KAlSnO4 in I-4; DFT-r2SCAN; average volume per atom: 17.7 Å³ per atom
Hg4OTe3 in P3m1; r2SCAN+D3(BJ); average volume per atom: 30.2 Å³ per atom
CSi3 in Pmmn; DFT-HSE06; average volume per atom: 14.7 Å³ per atom
KAg2YCl6 in R-3; PET-MAD-S 1.6 (machine-learned potential); average volume per atom: 30.1 Å³ per atom
Sr2TiSnO6 in C2/m; r2SCAN+D3(BJ)-ATM; average volume per atom: 12.5 Å³ per atom
CaMgLaAg in P4mm; BEEF-vdW; average volume per atom: 29.5 Å³ per atom
fcc gold; DFT-PBEsol; average volume per atom: 17.0 Å³ per atom; vs expt.: volume 16.88 Å³/atom (293 K, diffraction)
Ba2BiNbO6 in C2/m; MACE-MPA-0 (machine-learned potential); average volume per atom: 16.4 Å³ per atom
Cu5Ga in Cmmm, +2% biaxial strain in the (001) plane; r2SCAN+D3(BJ)-ATM; average volume per atom: 11.9 Å³ per atom
ScPdCu2Ni2 in Imm2; AM05; average volume per atom: 12.8 Å³ per atom
CdMgS2 in Pmn21, +2.4% uniaxial strain along [001]; r2SCAN+D3(BJ)-ATM; average volume per atom: 23.8 Å³ per atom
Hf3TaO in Pm-3m, +1.5% uniaxial strain along [110]; r2SCAN+SOC; average volume per atom: 17.5 Å³ per atom